Computed values

* Cs2TlBiF6 [Fm-3m, No. 225]: HSE volume 24.2 Å³/atom [observed: volume = 23.01 Å³/atom (diffraction)]
* TiH [Fm-3m, No. 225]: r²SCAN+rVV10 volume 9.0 Å³/atom
* La3MgTa5O18 [P321, No. 150]: GGA-PBEsol volume 13.3 Å³/atom
* Ho5Mg3P5S2 [P3m1]: r²SCAN volume 21.6 Å³/atom